Benchmark for Na6Sn2S7 (C2/c)

Volume. Calculations give 24.39 Å³/atom with PET-OMAD-S (machine-learned potential), 25.71 Å³/atom with PBE and 24.66 Å³/atom with r²SCAN. In the lab it is 24.72 Å³/atom (diffraction).